First-principles data

Q: What does DFT (r2SCAN) give for orthorhombic Ti-Ni-Rh-Pd compound TiNiRhPd (Pmmm)?
A: The volume is 13 Å³/atom.

Q: What does r2SCAN+rVV10 give for hexagonal hydrogen (P63/mmc)?
A: The volume is 13 Å³/atom.

Q: What does DFT (r2SCAN) give for monoclinic MgO9P3 (Cc)?
A: The volume is 13 Å³/atom.

Task: estimate the DFT (r2SCAN) result for tetragonal Au-In-Al compound Au12In3Al (P4/mmm).
Answer: volume 18 Å³/atom

Q: What does r2SCAN+U give for Y2V2O7 (P-1)?
A: The volume is 15 Å³/atom.

Task: estimate the r2SCAN+rVV10 result for triclinic C22H16CuN10O6 (P-1).
Answer: volume 10 Å³/atom

Task: estimate the DFT (r2SCAN) result for orthorhombic platinum antimonide (Pt3Sb) (Cmmm).
Answer: volume 17 Å³/atom

Q: What does r2SCAN+U give for orthorhombic AmBa2CoCu2O7 (Pmm2)?
A: The volume is 14 Å³/atom.

Task: estimate the DFT (r2SCAN) result for monoclinic AlAs3CsH5O12 (Cc).
Answer: volume 12 Å³/atom
In experiments on it, the volume is 11.69 Å³/atom (293 K, diffraction).

Task: estimate the DFT (r2SCAN) result for AcRu2B2 (Fddd).
Answer: volume 16 Å³/atom

Task: estimate the DFT (r2SCAN) result for hexagonal Zr-Pt compound ZrPt3 (P63/mmc).
Answer: volume 16 Å³/atom
Experimentally, ZrPt3 (Pm-3m) has a volume of 15.88 Å³/atom (diffraction).

Q: What does DFT (r2SCAN) give for orthorhombic Co-Ni compound CoNi3 (Pmmn)?
A: The volume is 11 Å³/atom.

Q: What does r2SCAN+U give for orthorhombic barium yttrium chromium oxide (Ba2YCr3O7) (Pmmm)?
A: The volume is 13 Å³/atom.

Q: What does r2SCAN+U+rVV10 give for rhombohedral rubidium thallium vanadium chloride (RbTl2VCl6) (R-3)?
A: The volume is 29 Å³/atom.

Q: What does r2SCAN+rVV10 give for hexagonal barium strontium bismuth nitride (Ba3Sr3Bi2N2) (P63/mmc)?
A: The volume is 31 Å³/atom.

Q: What does DFT (r2SCAN) give for cubic neptunium platinum antimonide (NpPtSb) (F-43m)?
A: The volume is 25 Å³/atom.

Task: estimate the r2SCAN+rVV10 result for monoclinic H3LiS2 (C2/m).
Answer: volume 16 Å³/atom

Q: What does r2SCAN+rVV10 give for triclinic C16H19NO3S (P1)?
A: The volume is 9 Å³/atom.

Task: estimate the DFT (r2SCAN) result for monoclinic yttrium platinum germanide (Y2PtGe) (P21/m).
Answer: volume 23 Å³/atom

Task: estimate the r2SCAN+rVV10 result for orthorhombic francium zirconium telluride (Fr2ZrTe3) (Cmcm).
Answer: volume 46 Å³/atom

Q: What does DFT (r2SCAN) give for tetragonal calcium silver phosphide (CaAg2P2) (I4/mmm)?
A: The volume is 19 Å³/atom.

Q: What does DFT (r2SCAN) give for triclinic Nb-V-W compound Nb2V5W2 (P-1)?
A: The volume is 15 Å³/atom.

Task: estimate the DFT (r2SCAN) result for Y3Ni2Sn2 (Immm).
Answer: volume 23 Å³/atom

Task: estimate the r2SCAN+rVV10 result for monoclinic potassium tin telluride (K3SnTe3) (P21/c).
Answer: volume 40 Å³/atom
Measurements on it find a volume of 40.08 Å³/atom (diffraction).